DFT results

monoclinic Sc2GaO4 (#7)
functional: r2SCAN meta-GGA
E_f: -3.2 eV atom⁻¹

Sc2Pd3PtGa2 (P3m1), (01-13) surface
functional: r2SCAN meta-GGA
surface energy: 1.4 J/m²

orthorhombic Hf2GeN4 (#51)
functional: PET-MAD, harmonic, on a structure that the potential relaxed and DFT didn't
lowest Γ-point optical phonon frequency from a machine-learned potential (negative if imaginary): 78 cm^-1
ML-potential frequency of the top Gamma-point phonon excluding the LO shift: 806 cm^-1
MLIP-predicted frequency of the softest cell-doubling mode (negative for an unstable mode): 34 cm^-1
wavenumber of the largest imaginary mode from a machine-learned force field (written as negative, 0 if absent): 0 cm^-1
MLIP maximum phonon frequency: 826 cm^-1
mean phonon frequency ⟨ω⟩ (MLIP): 395 cm^-1

tetragonal VRu3Ge2 (#129)
functional: r2SCAN meta-GGA
remark: the magnetic order is undecided
net magnetic moment μ: 0.0 μB per atom

GaRuO4 (Cmmm)
functional: r2SCAN meta-GGA
maximum local magnetic moment: 1.52 μB
ferromagnetic stabilization energy relative to the lowest competing magnetic order: -29 meV per magnetic atom

triclinic lanthanum nickel manganite (#2)
functional: PBE0
net magnetic moment μ: 0.2 μB per atom
lab value: La2NiMnO6 (double perovskite, P21/c): saturation moment per atom 0.496 μB (ceramic, low temperature)

triclinic Ag4PtSe3 (#2)
functional: r2SCAN+rVV10
volume: 20 A^3/atom

monoclinic Ho2Mn2Fe2Ge2CN (#12)
functional: r2SCAN meta-GGA
remark: 4f moments left out
maximum local magnetic moment: 2.73 μB
saturation magnetisation μ_0M_s: 0.00 T
absolute spin polarisation at the Fermi level: 0.00 %
ferromagnetic stabilization energy relative to the lowest competing magnetic order: -148 meV per magnetic atom

orthorhombic CaVO3F (#31), spin-paired calculation
functional: r2SCAN meta-GGA
E_f: -3.1 eV atom⁻¹

orthorhombic Zn2AlO2(AsO4) (#63)
functional: r2SCAN+rVV10
net magnetic moment μ: 0.0 μB per atom

orthorhombic YCrMoN4 (#63)
functional: r2SCAN meta-GGA
E_f: -0.8 eV atom⁻¹

orthorhombic Ni3InP5 (#19)
functional: r2SCAN+rVV10
E_f: -0.3 eV atom⁻¹

rhombohedral AgCoS2 (#166)
functional: r2SCAN+rVV10
volume: 17 A^3/atom

monoclinic AgCuPdO2 (#12)
functional: r2SCAN meta-GGA
maximum local magnetic moment: 0.59 μB
saturation magnetisation μ_0M_s: 0.00 T
absolute spin polarisation at the Fermi level: 0.00 %
ferromagnetic stabilization energy relative to the lowest competing magnetic order: -31 meV per magnetic atom

tetragonal MgMn2SbN (#123)
functional: r2SCAN meta-GGA
remark: not an altermagnet
current spin polarization P (maximized over direction): 0.00 %
max. AM spin splitting: 0.00 eV
average altermagnetic spin splitting: 0.000 eV

orthorhombic sulfuryl fluoride (#42)
functional: CCSD(T) on pairs of molecules (with Hartree-Fock, MP2 and D4 for the rest)
CCSD(T) lattice energy: 32.4 kJ/mol

monoclinic ErYO2(SeO4) (#11)
functional: r2SCAN+rVV10
E_f: -2.6 eV atom⁻¹

HgBeTe2 (Pna21), (010) surface
functional: r2SCAN+rVV10
surface energy: 0.3 J/m²

hexagonal LaFeSi (#187)
functional: r2SCAN meta-GGA
noncollinear stabilization energy relative to the most stable collinear configuration: 0.0 meV per magnetic atom
frozen-geometry noncollinear (NCL) energy gain: 0.0 meV per magnetic atom
E(lowest coplanar or collinear) − E(noncoplanar): 0.0 meV per magnetic atom
E(trial's own order) − E(lowest order found, collinear or not): 47.4 meV per magnetic atom
net magnetic moment per magnetic atom with unconstrained spin directions: 0.46 μB
magnetisation with non-collinear order allowed: 0.08 T

tetragonal Ni4Pd4Cu (#107)
functional: r2SCAN meta-GGA
mass density: 10.51 g/cm3
decomposition energy ΔE_d (compound minus competing phases): 40 meV per atom
cohesive energy: 4.32 eV atom⁻¹
electronic DOS g(E_F): 0.92 per eV per atom

orthorhombic InNbTe3 (#62)
functional: r2SCAN+rVV10
mass density: 6.80 g/cm3
decomposition energy ΔE_d (compound minus competing phases): 148 meV per atom
cohesive energy: 3.74 eV atom⁻¹
electronic DOS g(E_F): 0.49 per eV per atom

tetragonal CuHfF2 (#82)
functional: r2SCAN meta-GGA
E_f: -2.5 eV atom⁻¹

Ba5TeS4 (R-3m), compare: mixture
functional: RPBE against the same mixture relaxed again
E_RPBE(compound) − E_RPBE(competing-phase mixture): 20 meV per atom

tetragonal Fe2MoO6 (#109)
functional: r2SCAN+U
maximum local magnetic moment: 3.96 μB
saturation magnetisation μ_0M_s: 0.00 T
ferromagnetic stabilization energy relative to the lowest competing magnetic order: -125 meV per magnetic atom

orthorhombic SmAsS (#62)
functional: r2SCAN meta-GGA
mass density: 6.49 g/cm3
decomposition energy ΔE_d (compound minus competing phases): -88 meV per atom
electronic DOS g(E_F): 0.01 per eV per atom

SbO2 (P-1), (001) surface
functional: r2SCAN meta-GGA
E_vac − E_VBM: 6.6 eV

rhombohedral Ba4Mo2TcO12 (#166)
functional: HSE06 hybrid DFT
net magnetic moment μ: 0.0 μB per atom

Gd3Ni2Pb (Pnma)
functional: r2SCAN meta-GGA
volume: 24 A^3/atom

tetragonal Mn3WN4 (#121)
functional: r2SCAN meta-GGA
volume: 12 A^3/atom

trigonal TiVGaC (#164)
functional: r2SCAN meta-GGA
volume: 13 A^3/atom

triclinic CaCu4O6 (#2)
functional: r2SCAN+U+rVV10
net magnetic moment μ: 0.0 μB per atom

hexagonal BaBe2(BO3)F3 (#182)
functional: r2SCAN+rVV10
volume: 12 A^3/atom
lab value: BaBe2(BO3)F3 (P63): volume 11.75 Å³/atom (153 K, diffraction)